tetragonal Na7Te2F3 in P4/mmm, #123 / r2SCAN / K_0 33 GPa
tetragonal Lu2O2ICl in P4/nmm, #129 / rev-vdW-DF2 / D_calc 7.77 g/cm3
orthorhombic Ba2ZnSe3 in Pnma, #62 / a fit to the RPA's screening (on r2SCAN's bands) / range-separation parameter 1.21 Å⁻¹
trigonal HgZnF3 in P-31m, #162 / r2SCAN / D_calc 5.88 g/cm3 / formation energy with respect to competing phases 43 meV atom⁻¹ / cohesive energy of the solid 2.97 eV per atom
tetragonal Na2PdSn2 in I4_1/amd, #141 / r2SCAN / cell volume per atom 23.0 Å³/atom
ferroelectric sodium nitrite / r2SCAN / cell volume per atom 12.9 Å³/atom [experiment: volume = 13.83 Å³/atom (diffraction)]
orthorhombic AuBiAs6P8 in Pnma, #62 / r2SCAN / net magnetic moment μ 0.00 Bohr magnetons per atom
Ca2CdBr6 in P-31m, temperature: 300 / Boltzmann equation in PET-MAD, on a structure that the potential relaxed and DFT didn't / off-diagonal share of the lattice thermal conductivity at room temperature in an MLIP-based BTE calculation 18 % / proportion of heat-carrying phonon scattering due to 4-phonon interactions at room temperature (Peierls-Boltzmann equation, machine-learning force field) 13 % / MLIP-BTE mean free path Λ_50 at 50% thermal conductivity accumulation at room temperature 9.0 nm
CaMgGeO4 in Pnma / HSE06 / enthalpy of formation -2.54 eV per atom
antiperovskite Ca3PN in Pnma, #62 / r2SCAN+rVV10 with independent particles and HSE06's gap, where absorption reaches 1 per μm / absorption onset (α = 1 μm⁻¹) 2.20 eV
NaOH in Pmn21 / r2SCAN / D_calc 1.91 g/cm3 [experiment: NaOH (Cmcm): density = 2.03 g/cm³]
chalcopyrite BeSiAs2 in I-42d, #122, temperature: 300 / PBEsol / largest principal value of the PBEsol BTE lattice thermal conductivity tensor at room temperature 116.05 W/(m·K) / lattice thermal conductivity along the least conductive direction at room temperature (BTE, PBEsol) 114.8 W/(m·K) / ratio of κ_ph in the most conductive direction to that in the least conductive (300 K, Boltzmann equation, PBEsol) 1.01 / average κ_L at room temperature without isotope scattering (PBEsol, phonon BTE) 116.18 W/(m·K) / PBEsol-BTE average phonon linewidth normalized by frequency at room temperature 0.2 % / phonon mean free path at 50% cumulative lattice thermal conductivity at room temperature (BTE, PBEsol) 456.7 nm
orthorhombic NaHoTi2O6 in Pmc2_1, #26 / r2SCAN / electronic part of the relative permittivity (ε_el) 5.27 / frequency of the lowest Γ-point optical mode 113 1/cm / top of the phonon spectrum at Γ with the LO–TO correction applied 864 1/cm / average frequency ω_avg of the polar lattice vibrations 189 1/cm
tetragonal Na2Ag2Br3Cl in P4/mmm, #123 / PBEsol / enthalpy of formation -0.95 eV per atom
orthorhombic BaI4 in Cmcm, #63 / r2SCAN+rVV10 / enthalpy of formation -1.23 eV per atom
trigonal LiRu2Rh in P3m1, #156 / r2SCAN / D_calc 9.57 g/cm3 / cohesive energy of the solid 4.91 eV per atom / DOS at the Fermi level 0.74 per eV per atom
monoclinic potassium azide (KN3) in C2/m, #12 / r2SCAN / cell volume per atom 16.7 Å³/atom [experiment: KN3 (I4/mcm): volume = 16.62 Å³/atom (diffraction)]
Tl4BaI6 in P4/mnc / r2SCAN+rVV10 / net magnetic moment μ 0.00 Bohr magnetons per atom
orthorhombic Li2HgBr4 in Pmn2_1, #31 / PBEsol / cell volume per atom 28.5 Å³/atom
rhombohedral Mg2Zn2Mo5N9 in R3m, #160 / PBEsol, Reuss's bound at 300 K / bulk modulus in the Reuss approximation at room temperature calculated with the PBEsol functional 256.2 GPa
orthorhombic K2Pd3S4 in Fddd, #70 / r2SCAN / net magnetic moment μ 0.00 Bohr magnetons per atom
tetragonal HoPd2Ge2 in I4/mmm, #139 / r2SCAN / D_calc 9.64 g/cm3 / formation energy with respect to competing phases -5 meV atom⁻¹ / DOS at the Fermi level 0.47 per eV per atom
Ba2Rh3Ir2B4 in Fmmm / r2SCAN / net magnetic moment μ 0.00 Bohr magnetons per atom
tetragonal K3PdF5 in P4/mbm, #127 / r2SCAN+rVV10 / D_calc 3.53 g/cm3 / formation energy with respect to competing phases 17 meV atom⁻¹ / cohesive energy of the solid 3.81 eV per atom
hexagonal Ge2TeSe in P6_3mc, #186, temperature: 600, bands: hse06, carriers: holes, doping: 19 / strained cells' stresses (r2SCAN+rVV10) / longitudinal elastic modulus (AMSET input) 60 GPa
triclinic LiBrO3·H2O in P1, #1 / HSE06 / calculated E_g 5.42 eV
rhombohedral BiCO2I3 in R32, #155 / r2SCAN+rVV10 / cell volume per atom 31.9 Å³/atom
tetragonal Na13Sn3Se2 in I4/mmm, #139 / r2SCAN / largest atomic magnetic moment 0.09 μB / μ_0M 0.00 T / modulus of the electron spin polarization P(E_F) 20 % / energy by which FM order is favored over the best competing order 9 meV per magnetic atom
orthorhombic Li3PdO2F in Pmmm, #47, temperature: 300 / r2SCAN / highest principal lattice thermal conductivity (LTC) at room temperature from an r2SCAN phonon BTE calculation 9.33 W/(m·K) / average lattice thermal conductivity κ_L at room temperature without isotope scattering (Boltzmann transport equation, r2SCAN) 6.55 W/(m·K) / fractional four-phonon contribution to the inverse lifetime of heat-carrying phonons at room temperature from Boltzmann transport theory at the r2SCAN level 23 % / MFP below which phonons contribute 50% of κ_lat at room temperature (r²SCAN, BTE) 16.9 nm
orthorhombic TaMoB2 in Amm2, #38 / r2SCAN / net magnetic moment μ 0.00 Bohr magnetons per atom
Hf2N2Se in Immm / r2SCAN+rVV10 / D_calc 8.89 g/cm3 / formation energy with respect to competing phases 58 meV atom⁻¹ / cohesive energy of the solid 7.05 eV per atom
tetragonal BaBiTe3 in P4/nmm, #129 / r2SCAN+rVV10 / enthalpy of formation -0.96 eV per atom